Calculated properties

CoAuO$_{2}$ [P6$_{3}$/mmc, No. 194]
functional: r2SCAN+U
enthalpy of formation: -0.86 eV per atom

Ba4Mn3Ti(P2O7)4 [P1]
functional: r2SCAN+U
rigidity modulus: 27 GPa
Young's modulus: 71 GPa

Y$_{2}$PdAu [Fm$\bar{3}$m, No. 225]
functional: DFT-r2SCAN
K$_{0}$: 96 GPa

Nb$_{4}$C$_{3}$ [Cmmm, No. 65]
functional: DFT-r2SCAN
cell volume per atom: 12.6 Å³/atom

NaGaSiO$_{4}$ [P6$_{3}$, No. 173]
functional: DFT-r2SCAN
calculated density: 3.39 g/cm^3
energy relative to competing phases: -12 meV atom⁻¹
cohesive energy: 5.37 eV per atom

Li$_{2}$BeGeS$_{4}$ [I$\bar{4}$, No. 82]
functional: DFT-r2SCAN
net magnetization: 0.00 μ_B/atom

Ta2O5 [C2/c]
functional: DFT-r2SCAN
calculated density: 6.84 g/cm^3
energy relative to competing phases: 107 meV atom⁻¹
cohesive energy: 7.29 eV per atom
experiment: Ta2O5 (phase not stated): density = 8.2 g/cm³ (given as specific gravity); Ta2O5 (rhombic): cohesive energy = 7.1745 eV per atom (0 K)

K$_{2}$HfO$_{3}$ [Cmcm, No. 63]
functional: DFT-r2SCAN
cell volume per atom: 17.7 Å³/atom

Sr$_{4}$LaBiSe$_{4}$ [I4/m, No. 87]
functional: DFT-HSE06
calculated band-gap energy: 1.25 eV

MgHf$_{12}$N$_{6}$S$_{12}$ [P$\bar{3}$1m, No. 162], no spin
functional: DFT-r2SCAN
cell volume per atom: 17.1 Å³/atom

hcp Co [P6$_{3}$/mmc, No. 194]
functional: DFT-r2SCAN
largest atom-resolved magnetic moment: 1.89 μB
spontaneous magnetization: 1.92 T
magnitude of the spin polarization at the Fermi level: 68 %
lowest energy among non-FM spin configurations, referenced to FM: 141 meV per magnetic atom
experiment: ordered moment = 1.71 μB (powder, for Co), saturation magnetisation = 1.817 T (low-temperature limit)

SrIBr [P$\bar{3}$m1, No. 164]
functional: DFT-r2SCAN
calculated density: 3.77 g/cm^3
energy relative to competing phases: 32 meV atom⁻¹
cohesive energy: 3.62 eV per atom